Calculated properties

| compound | symmetry | system | method | calculated bandgap [eV] | experimental value |
|---|---|---|---|---|---|
| intermetallic HfZr2Ag | P4/mmm | - | DFT (LDA) | 0.00 | - |
| SnSi7 | R3m | - | hybrid DFT (HSE06) | 0.50 | - |
| ε-TaN | P-62m | +1.6% biaxial strain in the (0001) plane, other dimensions held | hybrid DFT (HSE06) | 0.00 | unstrained TaN (ε, hexagonal, P-62m): band gap = 0 eV (a metal, no gap) |
| MgZn6O7 | R3m | - | PBEsol+D3(BJ) | 1.00 | - |
| CaAgInSi2 (calcium silver indium silicide) | I-4m2 | - | rev-vdW-DF2 | 0.00 | - |
| Zn4S3Se | P3m1 | - | hybrid DFT (HSE06) | 2.76 | - |
| intermetallic HfMoSn | I4/mmm | on the lattice of HfNbSn | hybrid DFT (HSE06) | 0.00 | - |
| CdB2O4 | Cccm | -1.6% uniaxial strain along [100] | hybrid DFT (HSE06) | 4.88 | - |
| Ag2ZnGeTe4 | I-42m | - | vdW-DF2 | 0.00 | - |
| TlIrS2 | R-3m | - | DFT (LDA) | 0.00 | - |
| Cd2Hg5Te7 (cadmium mercury telluride) | R3m | - | hybrid DFT (HSE06) | 0.20 | - |
| PtO2 | P63mc | -2% biaxial strain in the (0001) plane | GW (G0W0 from r²SCAN) | 3.07 | PtO2 (P-3m1): band gap = 1.3 eV (film, optical) |